Calculated properties

Formula  Space group  System  measured  Functional  Remark  Result
tetragonal GdCdAsO  P4/nmm  -1.6% (001) biaxial strain  -  DFT (r2SCAN)  -  volume 19.0 Å3/atom
rhombohedral Cd₄Be₃S₆Se  R3m  -  -  PET-OMat-S+D3(BJ) (machine-learned potential)  -  formation enthalpy -0.69 eV atom⁻¹
trigonal BaPb₂Te₃  P3̄m1  +0.5% (0001) biaxial strain  -  GW (G0W0 from HSE06)  -  onset energy of strong light absorption (abs. coeff. 10/μm) 2.480 eV; optical reflectance for 589 nm light 37.22 %; refractive index at a wavelength of 589 nm 4.129; k (589 nm) 0.042; refractive index at a wavelength of 193 nm 0.829; k (193 nm) 1.345
orthorhombic Br (elemental bromine)  Cmce  -  -  r2SCAN+D3(BJ)  -  modulus of rigidity (Hill average) 8.14 GPa; Young's modulus (Voigt–Reuss–Hill average) 20.18 GPa; Voigt-Reuss-Hill Poisson ratio ν_VRH 0.240
NaHgSe  C2/m  -  -  MACE-MPA-0 (machine-learned potential)  doubtful: it relaxed to a cell whose proportions differ from the given one's by over 8%  bulk modulus B_0 8 GPa
β-divanadium pentoxide  -  -  V2O5 (Pmmn): smallest direct gap 2.3 eV (powder, diffuse reflectance)  HSE06+D3(BJ)  -  calculated smallest valence-to-conduction band gap at the same k-point 3.149 eV
trigonal MgRh₂Zn₃Si₂  P3m1  -  -  PET-OMat-S (machine-learned potential)  -  volume 15.3 Å3/atom
V2TiMoS8  Pmm2  -  -  optB86b-vdW  -  mean density of states in a window of roughly ±0.4 eV centred on E_F 0.521 states/eV per atom; spin polarization P close to the Fermi level 16.07 %; largest atomic spin magnetic moment 0.760 μ_B
B19 WIr  Pmma  +2.4% uniaxial strain along [001]  -  hybrid DFT (HSE06)  doubtful  mean Fermi speed 6.214 10⁵ m/s
rhombohedral Al₅N₂PAs₂  R3m  R3m atomic arrangement with 20% mixed pairs  -  DFT (PBEsol)  -  mean density of states in a window of roughly ±0.4 eV centred on E_F 0.093 states/eV per atom
rhombohedral Be₃CdHg₃S₇  R3m  -1% axial strain in the [0001] direction  -  SevenNet-0 (machine-learned potential)  -  E_strained − E_unstrained 0.626 meV/atom; uniaxial stress (tension positive) -0.945 GPa
Hf4TiC5  R-3m  -  -  DFT (PBEsol)  -  volume 11.8 Å3/atom
rhombohedral Nb₂CSe₂  R3̄m  initialized in the C2/m phase  -  HSE06+D3(BJ)  -  calculated band gap 0.00 eV
tetragonal Ac₂Y₄O₈IBr  I4/mmm  -  -  MACE-MPA-0+D3(BJ) (machine-learned potential)  -  formation enthalpy -3.32 eV atom⁻¹
PCl2  P-1  -  -  PET-OMAD-S+D3(BJ) (machine-learned potential)  -  bulk modulus B_0 11 GPa
NaCl-type scandium monophosphide  -  -  -  MACE-MPA-0 (machine-learned potential)  -  modulus of rigidity (Hill average) 72.95 GPa; Young's modulus (Voigt–Reuss–Hill average) 175.9 GPa; elastic stiffness coefficient c11 233.6 GPa; elastic stiffness coefficient c12 32.44 GPa; elastic stiffness coefficient c44 58.70 GPa; Voigt-Reuss-Hill Poisson ratio ν_VRH 0.205
cubic Sc₃InN₄  Pm3̄m  -1% (001) biaxial strain  -  DFT (PBEsol)  -  minimum optical phonon frequency ω_min at the Γ point (imaginary modes negative) 154.9 cm^-1
orthorhombic MoNi₃  Pmmm  -  -  hybrid DFT (HSE06)  -  calculated band gap 0.00 eV
kesterite copper zinc tin selenide  I4̄  -1% axial strain in the [100] direction  -  DFT (r2SCAN)  -  E_strained − E_unstrained 0.356 meV/atom; uniaxial stress (tension positive) -0.461 GPa
tetragonal Ca₂In  I4/mmm  -  -  r2SCAN+rVV10  doubtful: it includes the strain energy of another functional's geometry  formation enthalpy -0.40 eV atom⁻¹
Cs3Cl2Br  P-6m2  -0.8% uniaxial strain along [0001]  -  DFT (PBEsol)  doubtful  hole eff. mass (directional harmonic avg.) 4.212 m0
cubic Sc₂Hf₂O₇  Fd3̄m  -  -  DFT (PBEsol)  -  m_e* 0.64 m0
tetragonal Ag₂Cu₂TiS₄  I4̄2m  -  -  PET-OMat-S (machine-learned potential)  -  volume 20.2 Å3/atom
monoclinic Ta₅Ag₃  C2/m  fixed Mo₅Ag₃ cell  -  LAK  -  mean density of states in a window of roughly ±0.2 eV centred on E_F 0.698 states/eV per atom